{"formula": "intermetallic IrCo", "sg": "R-3m", "case": "-1.6% isotropic strain within the (0001) plane", "xc": "DFT (PBE)", "net spin moment [μ_B/atom]": 0.00}
{"formula": "Mn3InC (manganese indium carbide)", "sg": "Pm-3m", "xc": "DFT (PBE)", "net spin moment [μ_B/atom]": 1.70}
{"formula": "Co2Si (cobalt silicide)", "sg": "I4/mmm", "case": "constrained to the Pt2Si lattice", "xc": "RPBE", "net spin moment [μ_B/atom]": 0.57}
{"formula": "intermetallic Mn2Ni4InGa", "sg": "R-3m", "xc": "r2SCAN meta-GGA", "net spin moment [μ_B/atom]": 1.16, "experiment": "Mn2Ni4InGa (alloy, Fm-3m): saturation moment per atom = 1.034 μB (6 K, SQUID magnetometry)"}
{"formula": "YMn3Nb3Ge6 (yttrium manganese niobium germanide)", "sg": "P6mm", "xc": "AM05", "net spin moment [μ_B/atom]": 0.45}
{"formula": "PtCrO2", "sg": "C2/m", "xc": "DFT (PBE)", "net spin moment [μ_B/atom]": 0.00}
{"formula": "Mn3PtCo2Sb3 (manganese platinum cobalt antimonide)", "sg": "P3m1", "xc": "DFT-LDA", "net spin moment [μ_B/atom]": 1.12}
{"formula": "intermetallic FePtNi", "sg": "P3m1", "case": "-0.5% isotropic strain within the (0001) plane", "xc": "DFT (PBEsol)", "net spin moment [μ_B/atom]": 1.25}
{"formula": "CrRuAs2", "sg": "Pmc21", "xc": "DFT (PBEsol)", "net spin moment [μ_B/atom]": 0.58}
{"formula": "intermetallic CrGa4", "sg": "Immm", "xc": "DFT (PBE)", "remark": "not the ground state", "net spin moment [μ_B/atom]": 0.37}
{"formula": "EuCo2Al9", "sg": "P6/mmm", "xc": "PBE+U", "net spin moment [μ_B/atom]": 0.59}
{"formula": "sarcopside-type Ni3P2O8", "case": "under 3 GPa pressure", "xc": "LDA+U", "net spin moment [μ_B/atom]": 0.46}